crystal	symmetry	system	theory	remark	result	measured
pyrite-type platinum diphosphide	-	-	DFT-HSE06	-	calculated smallest direct gap 2.206 eV	-
SbNbCSn	P3m1	at 0.5 GPa	r2SCAN+rVV10	doubtful	density of states within about 0.2 eV of the Fermi energy 0.646 states/eV per atom	-
ordered Ge0.5Si0.5O2	Cmmm, No. 65	P = 6 GPa	PW91	-	reciprocal of the direction-averaged inverse hole effective mass 1.296 m_e	-
Ga5AlSb6	P3m1	-	DFT-PBE	-	ΔH_f -0.16 eV/atom	-
MnNiP	Pnma	-	DFT-PBE	-	ΔH_f -0.56 eV/atom	-
ordered Cd0.5Mg0.5Te	P3m1, No. 156	-0.8% equibiaxial strain in (0001)	DFT-PBEsol	-	min. optical phonon freq. at Γ (imag. as negative) 30.95 1/cm; orientationally averaged electronic relative permittivity ε_r,∞ 6.912; directionally averaged long-wavelength refractive index 2.629	-
wurtzite carborundum	-	strained +0.75% in shear between [1-100] and [0001]	DFT-PBE	-	calculated smallest direct gap 3.949 eV	unstrained SiC (3C, F-43m): smallest direct gap = 6.0 eV (298 K)
PtCuAl2	P4mm, No. 99	-	DFT-PBE	-	ΔH_f -0.57 eV/atom	-
FePb2TaO6	Fm-3m, No. 225	-	LDA+U	not the ground state	maximum site-projected spin moment 4.197 μB	FePb2TaO6 (alloy, R3m): ordered moment = 3.08 μB (for Fe, 10 K, neutron powder diffraction)
zirconium disulphide (ZrS2)	-	2D form, uniaxial strain ε_yy = +2.4%, y in-plane and ⊥ shortest lattice vector	GFN1-xTB (tight binding)	-	strain energy per atom 3.367 meV per atom; uniaxial membrane stress (negative in compression) 1.077 N/m	-
LiC	Immm, No. 71	-1.5% equibiaxial strain in (100)	DFT-PBEsol	-	reciprocal of the direction-averaged inverse hole effective mass 1.756 m_e; strain energy per atom 2.277 meV per atom; average in-plane stress (tensile positive) -2.194 GPa	-
ScCo6AsP3	P-6m2, No. 187	-	SCAN	-	density of states within about 0.4 eV of the Fermi energy 0.653 states/eV per atom	-
VSbO5	Amm2, No. 38	-	MACE-MPA-0 (machine-learned potential)	-	atomic volume 13.1 Å³ per atom	-
BiVSe4	Cmcm, No. 63	-	DFT-PBE	-	ΔH_f -0.33 eV/atom	-
ordered Sn1.5Ge1.5As4	R3, No. 146	-	DFT-HSE06	doubtful: the step to a band edge, which was taken from another method's bands, may not hold here	calculated smallest direct gap 0.370 eV	-
Bi2TiAlO6	Fm-3m	at 9 GPa	DFT-r2SCAN	doubtful	density of states within about 0.2 eV of the Fermi energy 0.337 states/eV per atom	-
4H-carbon	-	-	rev-vdW-DF2	-	elastic Debye temperature θ_D 2220 K	C (diamond, Fd-3m): Debye temperature = 1860 K
Ti2TaCu3	P3m1	at 5 GPa	DFT (LDA)	-	density of states within about 0.2 eV of the Fermi energy 1.015 states/eV per atom	-
FeAlF5	Immm	-	DFT-PBEsol	-	unit cell dimension a 3.587 Å; lattice parameter b 6.200 Å; c 7.487 Å; density 3.547 g/cc; ⟨d_NN⟩ 1.829 Å; min. Fe–1NN distance 1.933 Å	a = 3.557, b = 6.203, c = 7.429 Å (diffraction, on the paper's own axes)
Ti2Pt3Se10	P-3m1	-	DFT-r2SCAN	doubtful	density of states within about 0.4 eV of the Fermi energy 0.250 states/eV per atom	-
ZrNb2N3	Immm, No. 71	-	DFT-r2SCAN	-	maximum first-shell Zr–neighbour separation r_max 2.220 Å	-
plumbous bromide (PbBr2)	-	2D form	DFT-r2SCAN	-	electron affinity χ 4.10 eV	-
Co3PtSi4	R3, No. 146	-	SevenNet-l3i5 (machine-learned potential)	-	elastic tensor component C44 41.26 GPa	-
epsilon-iron monosilicide	P213, No. 198	-	PET-MAD-S 1.6 (machine-learned potential)	-	Hill shear modulus 133.9 GPa; isotropic Young's modulus in the Voigt–Reuss–Hill (VRH) scheme 332.9 GPa; elastic tensor component C11 375.1 GPa; elastic tensor component C12 136.4 GPa; elastic tensor component C44 144.6 GPa; ν (Hill average) 0.243	shear modulus = 116.5 GPa (ultrasonic interferometry with synchrotron X-rays), Young's modulus = 310 GPa, C11 = 316.7 GPa (single crystal, 300 K), C12 = 113 GPa (single crystal, 300 K), C44 = 125.2 GPa (single crystal, 300 K)